| Formula | Space group | Theory | Heat of formation [eV per atom] | expt. |
|---|---|---|---|---|
| Pr2Te4O11 | C2/c, no. 15 | LDA | -2.1 | - |
| C15 Al2Sc | Fd-3m, no. 227 | r2SCAN | -0.5 | formation enthalpy -141.6 kJ/mol (reaction calorimetry) |
| Heusler AlHfPd2 | - | optB86b-vdW | -0.8 | - |
| Ca2Mg5Si8O24H2 | C2/m, no. 12 | r²SCAN+D4 | -3.0 | formation enthalpy -12359 kJ/mol (tremolite, 298 K) |
| OsGe2 | C2/m, no. 12 | rev-vdW-DF2 | -0.1 | - |
| Ga2Na2GeS6 | Fdd2, no. 43 | BEEF-vdW | -0.8 | - |
| pseudobrookite Ti2MgO5 | - | rev-vdW-DF2 | -3.2 | formation enthalpy -2509 kJ/mol (298 K, NIST-JANAF thermochemical tables) |
| cotunnite-type SrH2 | Pnma, no. 62 | BLYP | -0.6 | formation enthalpy -177 kJ/mol |
| perovskite MnRbF3 | Pm-3m, no. 221 | r²SCAN+U | -3.0 | - |
| ZnCr2O4 | Fd-3m | MS2 | -2.2 | formation enthalpy -1550 kJ/mol (298 K, thermochemical tables) |
| α-V2O5 | - | HSE06 | -2.4 | formation enthalpy -373 kcal/mol (298 K) |
| TiBr4 | Pa-3, no. 205 | MACE-MPA-0 (a learned potential that was trained on PBE), at its own relaxed structure and not DFT's | -1.2 | formation enthalpy -620 kJ/mol |
| chalcopyrite InAgSe2 | - | r²SCAN0 | -0.6 | formation enthalpy -241.8 kJ/mol |
| GaCr2C | P63/mmc, no. 194 | HSE06 | 0.0 | - |
| La3Te4 | I-43d, no. 220 | vdW-DF-cx | -1.6 | - |
| fluorite-type SrCl2 | Fm-3m, no. 225 | r²SCAN-L | -2.8 | formation enthalpy -833.85 kJ/mol (298.15 K) |
| fluorite-type CoSi2 | Fm-3m | HSE06 | -0.3 | formation enthalpy -103 kJ/mol, or -0.357 eV/atom |
| Pd3P2S8 | P-3m1, no. 164 | PBE | -0.3 | - |
| K2Si4O9 | P63/m, no. 176 | PET-MAD (a learned potential that was trained on r²SCAN), at its own relaxed structure and not DFT's | -2.9 | K2Si4O9 (β): formation enthalpy -4330.4 kJ/mol (298 K) |
| Sn2Pd | I41/acd, no. 142 | PBE0 | -0.4 | formation enthalpy -150 kJ/mol (at 300 K, by direct drop calorimetry) |
| tetradymite-type Sb2Te2Se | R-3m | HSEsol | -0.2 | - |
| AgVO8I2 | Pccn, no. 56 | r²SCANh | -0.9 | - |
| orthorhombic GeS2 | Fdd2 | LDA | -0.3 | GeS2 (phase not stated): formation enthalpy -125.4 kJ/mol (298 K) |
| MnSiO3 clinopyroxene | - | r²SCAN+rVV10 | -2.6 | MnSiO3 (P-1): formation enthalpy -301.3 kcal/mol, or -2.613 eV/atom (298 K) |
| Ruddlesden-Popper Sr2TiO4 | I4/mmm | PBEsol | -3.2 | formation enthalpy -2288 kJ/mol (298 K, Kubaschewski's thermochemical tables) |
| MgSrF4 | P21, no. 4 | RPBE | -3.6 | - |
| MgCaSi2O6 diopside | - | PBEsol | -3.0 | formation enthalpy -3210.8 kJ/mol (diopside, 298.15 K) |
| NbMn2 | P63/mmc | LDA | -0.1 | formation enthalpy -45.2 kJ/mol (at 298 K, by drop calorimetry) |
| Ca3Fe2Si3O12 | Ia-3d | vdW-DF-cx | -2.7 | formation enthalpy -5771 kJ/mol (andradite, 298.15 K) |
| scacchite (MnCl2) | R-3m | revTPSS | -1.1 | formation enthalpy -482 kJ/mol (298 K) |
| laurite (RuS2) | - | LAK | -0.7 | formation enthalpy -201 kJ/mol |
| FeSi-type OsSi | - | PBEsol | -0.4 | formation enthalpy -65.2 kJ/mol, or -0.338 eV/atom (298 K) |